Calculated properties

brannerite-type cadmium metavanadate [C2/m], +1% equibiaxial strain in (010) / r2SCAN+rVV10 / calculated smallest direct gap: 2.582 eV
rock-salt lead monotelluride [Fm-3m], +2.4% biaxial strain in (111), no Poisson relaxation / HSE06 / calculated smallest direct gap: 1.103 eV [experimental value: unstrained PbTe (rocksalt, Fm-3m): smallest direct gap = 0.32 eV (300 K)]
Sn<sub>3</sub>SSe<sub>5</sub> [P3m1], -1% equibiaxial strain in (0001) / PBE+D3(BJ) / energy relative to the unstrained cell: 1.915 meV/atom / mean in-plane stress, positive in tension: -1.225 GPa
Mn<sub>5</sub>NiSnGe [Amm2] / PBEsol / net moment: 1.11 μB per atom
In<sub>2</sub>Ga<sub>2</sub>AlN<sub>5</sub> [C222<sub>1</sub>], uniaxial strain ε = +0.5% along [010] / PBE / volume: 13.1 Å³ per atom
Al2AsSb [P4/mmm], at 2 GPa / LDA (remark: doubtful) / mean Fermi velocity: 6.298 10⁵ m/s
omega-titanium / PBE / density of states within about 0.2 eV of the Fermi level: 0.977 states/eV per atom / energy relative to the bcc structure: -116.7 meV/atom
IrMnSb [F-43m], same cell size and shape as NiMnSb / PBE / density of states within about 0.2 eV of the Fermi level: 0.352 states/eV per atom / mean Fermi velocity: 4.840 10⁵ m/s / spin polarisation near the Fermi level: 96.78 % / largest spin moment on one atom: 3.038 μB
ScAlN<sub>2</sub> [R-3m], -1% equibiaxial strain in (11-20) / PBE (remark: doubtful) / mean electron mass: 0.36 electron masses
Ba2CaWO6 [I4/m], -3% biaxial strain in the (110) plane / r2SCAN / lattice constant c: 8.210 Å / density: 6.900 g/cm³ / mean distance to the nearest neighbour: 2.114 Å / shortest distance from Ca to its first shell of neighbours: 2.202 Å / longest distance from Ca to its first shell of neighbours: 2.353 Å / strain normal to the (110) plane: 1.965 % [experimental value: unstrained Ba2CaWO6 (I4/m): a = 5.936, c = 8.393 Å (powder X-ray diffraction)]
InAlSe<sub>3</sub> [R32] / MACE-MPA-0+D3(BJ) (machine-learned potential) / lowest optical phonon at the zone centre (negative if imaginary): 49.26 cm⁻¹
InGa<sub>4</sub>AlN<sub>6</sub> [Cm] / SevenNet-l3i5 (machine-learned potential) / volume: 12.2 Å³ per atom
SnGeO<sub>2</sub> [Cm] / rev-vdW-DF2 / calculated band gap: 1.52 eV
WAsBr [P-6m2], at 3 GPa / PBE+D3(BJ) / density of states within about 0.2 eV of the Fermi level: 0.723 states/eV per atom
KSn2AsF2 [P-6m2], at 2 GPa / LDA / volume: 20.0 Å³ per atom
HfZrTi<sub>2</sub>O<sub>8</sub> [Cm] / WC (remark: doubtful: it includes the strain energy of another functional's geometry) / energy of formation: -3.32 eV per atom